{"formula": "yttrium fluorosulfide", "sg": "P63mc", "xc": "an estimate of Ce³⁺'s light (PBEsol ΔSCF and a learned potential's force constants, scaled to measurement)", "estimated energy of Ce³⁺'s 5d-4f emission [eV]": 2.34}
{"formula": "framework Hf in MER-type SiO₂ (0 Ge)", "xc": "Our DFT code (PBE-D4)", "binding of H2O [kJ/mol]": 83.2, "density [g/cm³]": 1.89, "largest sphere that passes [Å]": 2.7}
{"formula": "Sr3Pd2As2", "sg": "Immm", "xc": "r2SCAN meta-GGA", "density [g/cm³]": 5.39, "energy above competing phases [meV/atom]": 213, "cohesive energy [eV/atom]": 3.63, "states at Fermi level [per eV per atom]": 0.34}
{"formula": "CAN-AlPO4 (330 K, 1.7 bar)", "case": "20% Xe in Kr, emptied to 0.02 bar", "xc": "Our DFT code (PBE-D4)", "working capacity [mmol/g]": 0.303}
{"formula": "WSe2, doped with 10^18 cm⁻³ Ta and 10^19.1 cm⁻³ F, grown at 600 °C with anion share 0.7", "xc": "VASP (PBEsol with hybrid band edges)", "remark": "in holes, at the solubility limit", "log10 of the doping limit per cm³": 18.43}
{"formula": "NaYPo2", "sg": "P-3m1", "xc": "r2SCAN+rVV10", "density [g/cm³]": 6.53, "energy above competing phases [meV/atom]": 10, "cohesive energy [eV/atom]": 3.87}
{"formula": "LiSrAsS4", "sg": "I-4", "xc": "r2SCAN+rVV10", "magnetic moment [μB/atom]": 0.00}
{"formula": "arsenic pentoxide", "sg": "C2/c", "xc": "r2SCAN meta-GGA", "electronic permittivity by r2SCAN": 3.68}
{"formula": "CsTh2Te6", "sg": "Amm2", "case": "(100) surface", "xc": "DFT (PBE)", "surface energy [J/m2]": 0.24}
{"formula": "KPb2(CO3)2F", "sg": "P63/mmc", "xc": "HSE06+D3", "theoretical band gap [eV]": 4.44, "measured": "band gap 3.9 eV (UV-vis absorption edge)"}
{"formula": "titanium disulfide", "sg": "Immm", "xc": "DFT (PBE)", "density [g/cm³]": 3.85, "energy above competing phases [meV/atom]": 152, "cohesive energy [eV/atom]": 4.95, "states at Fermi level [per eV per atom]": 0.30, "measured": "TiS2 (CdI2 type, P-3m1): cohesive energy 326.2 kcal/mol, or 4.715 eV per atom; TiS2 (hexagonal, P-3m1): density 3.22 g/cm³"}
{"formula": "Ba2SrBr6", "sg": "Immm", "xc": "HSE06 hybrid DFT", "theoretical band gap [eV]": 5.62}
{"formula": "BaMgAg2", "sg": "Cmcm", "xc": "r2SCAN meta-GGA", "energy above competing phases [meV/atom]": 7, "states at Fermi level [per eV per atom]": 0.42}
{"formula": "Ge:Ga,Sn grown at 900 °C with [Ga] = 10^19.8 cm⁻³ and [Sn] = 10^20.7 cm⁻³", "xc": "VASP (PBEsol with hybrid band edges)", "remark": "in holes, at the solubility limit", "log10 of the doping limit per cm³": 20.67}
{"formula": "Si dimer terminated by Br on the left atom and OH on the right at a strain of +1.5%", "xc": "DFT (PBE)", "strain and crowding energy [eV per dimer]": 0.01, "ionisation energy [eV]": 4.93}
{"formula": "YTeS", "sg": "Cmce", "xc": "r2SCAN meta-GGA", "density [g/cm³]": 5.06, "cohesive energy [eV/atom]": 4.85}